Simulation summary

Compound, Space group, Case, Functional, Remark, Theoretical band gap [eV], experiment
Rb₅RhTeO₂, P4/mmm, -, r2SCAN+SOC, -, 1.47, -
CrPt5, P4/mmm, +0.5% biaxial strain in the (001) plane, WC, -, 0.00, -
Pb2CdSnSe2S2, Pm, -, N12-SX, -, 0.00, -
Co4ZnGaN2, P-6m2, -, hybrid DFT (HSE06), -, 0.00, -
TiCr₅Ga₂, P-4m2, "ε_[100] = -1.5%, uniaxial", MS-PBEl, -, 0.00, -
Ga2Al4P3Sb3, P-4m2, -, DFT (r2SCAN), -, 0.80, -
Sr₄TeSe₃, Imma, -, hybrid DFT (HSE06), -, 2.83, -
chalcopyrite ZnSnAs₂, -, -1.5% (001) biaxial strain, hybrid DFT (HSE06), -, 0.72, "unstrained ZnSnAs2 (I-42d): band gap 0.7 eV (polycrystal, thermal gap from Arrhenius slope of high-temperature conductivity)"
Ca₄AsS₂Cl, I4/mmm, -, TPSSh, -, 2.08, -
VSn2Se6, C2/m, +3% uniaxial strain along [010], r2SCAN+D3(BJ), -, 0.00, -
cubic perovskite RbPbCl₃, Pm-3m, -, hybrid DFT (HSE06), -, 2.81, -
Cd3GeO4, P1, -, hybrid DFT (HSE06), -, 2.26, -
Ti₂CoPd₂Si₄, P-3m1, "ε_[11-20] = +0.8%, uniaxial", HISS, -, 0.00, -
In₂Al₃N₅, C2/m, +1% (001) biaxial strain, hybrid DFT (HSE06), -, 3.29, -
Ba₂PtFeZn₆, Fm-3m, at p = 8 GPa, DFT-PBEsol, -, 0.00, -
corundum-type In₂O₃, -, "ε_[1-100] = -1.5%, uniaxial", DSH, -, 3.54, "unstrained In2O3 (corundum type, R-3c): band gap 3.0 eV (approximate)"
MnCo4In3, R-3m, +1% biaxial strain in the (0001) plane, DFT-PBEsol, -, 0.00, -
Lu₂CuO₄, I4/mmm, -, hybrid DFT (HSE06), -, 0.00, -
CdN₆, P2₁/c, constrained to the ZnN₆ lattice, HSE06+D3(BJ), -, 3.98, -
Ti₂AlC MAX phase, P6₃/mmc, "ε_[1-100] = -3%, uniaxial", hybrid DFT (HSE06), -, 0.00, "unstrained Ti2AlC (MAX phase, P63/mmc): band gap 0 eV (a metal, no gap)"
C8H2F4S4, C2/m, at 4.5 GPa, r2SCAN+D3(BJ), -, 1.80, -
Ag₅Si, C2/m, -, DFT (r2SCAN), -, 0.00, -
Al₃In₂P₂Sb₃, Cm, -, B1WC, -, 1.50, -
VNi₅Cu₂, I4/mmm, -, PBEsol+SOC, -, 0.00, -
FeNb2O6, P42/mnm, -, evGW0@r2SCAN, doubtful, 0.58, "FeNb2O6 (columbite, Pbcn): band gap 2.08 eV (Fe2+ to Nb5+ charge transfer)"
Hf₆InGaN, F-43m, -, hybrid DFT (HSE06), -, 0.00, -
TaCo₃, P6₃/mmc, -, PBEsol+DMFT, -, 0.00, -
HfTa₂W₈, C2/m, "ε_[001] = +1.5%, uniaxial", DFT (r2SCAN), -, 0.00, -
Sc₂Pd₂Ge₃, Cmcm, -, hybrid DFT (HSE06), -, 0.00, -
CsScZnF₆, P312, -, optB88-vdW, -, 5.76, -
Sr₂MnO₃, C2/c, -, DFT (r2SCAN), not the ground state; doubtful, 1.17, -
RbMgCuTe₂, I-4m2, -, AM05, -, 1.61, -